DFT results

Calculations on indium arsenide (under an applied pressure of 1.5 GPa) with HSE06 hybrid DFT yield a calculated Eg (direct) of 0.370 eV. In the lab, InAs (sphalerite, F-43m) at ambient pressure shows a band gap of 0.36 eV (at Γ). Calculations on zinc telluride (uniaxial strain ∥ [111]: +3%) with DFT (PBEsol) yield a volume of 28.4 Å³/atom. In the lab, unstrained ZnTe (F-43m) shows a volume of 28.22 Å³/atom (diffraction).